Compound	Space group	Theory	Mean atomic volume [Å^3/atom]	lab value
CdHg2S2Se	#36	r2SCAN+rVV10	26.5	-
NO5Sc6	#123	DFT-r2SCAN	11.0	-
Fe2CoIr	P4/mmm	DFT-r2SCAN	12.5	-
Na6Zn5Mo11N22	P3m1	r2SCAN+rVV10	10.6	-
orthorhombic zinc monoarsenide	-	DFT-HSE06	19.7	volume = 19.49 Å³/atom (300 K, diffraction)
Sc2AsSe	P4/mmm	DFT-r2SCAN	20.4	-
PaBeCSb	P4/nmm	DFT-r2SCAN	18.7	-
W15Te6Se10S14	P3	HSE06+D3	19.3	-
AlIr2O6	#60	DFT-r2SCAN	10.0	-
HgZn3	#221	DFT-r2SCAN	16.5	-
Cu2ScTe4Y	#10	r2SCAN+rVV10	26.8	-
PtRh2	#71	DFT-r2SCAN	14.2	-
AlAsSeZn	#160	r2SCAN+rVV10	22.6	-
FeZn3	P63/mmc	DFT-r2SCAN	13.2	-
MnO3Pt	#148	r2SCAN+U	11.4	-
Al5Ga2P5S3	#26	r2SCANh	21.1	-
MgOTi3	#123	DFT-r2SCAN	14.7	-
As2Ge3	#166	optB86b-vdW	20.2	-
TaNbO4	C2/m	DFT-r2SCAN	13.6	-
CdGaSSb	#24	DFT-r2SCAN	27.1	-
O2Sb2Sr5	#46	r2SCAN+rVV10	29.2	-
Lu5N8TiZr2	#164	DFT-r2SCAN	12.6	-
BiInS3	#11	r2SCAN+rVV10	24.8	-
Ag2NbO6Ta	#146	r2SCAN+rVV10	12.1	-
H3Rh	#71	r2SCAN+rVV10	6.7	-
As2Ge2Pb	#166	optB86b-vdW	23.0	-
BaCd4Mg2	#62	DFT-r2SCAN	25.5	-
C2MoZr	#160	DFT-r2SCAN	11.6	-
PbSn2Tb	#123	r2SCAN+rVV10	26.5	-
MgSb2	#98	r2SCAN+rVV10	30.7	-
iron oxyfluoride (FeOF)	#62	r2SCAN+U	11.4	-
I6SnTl2	#225	DFT-r2SCAN	41.5	-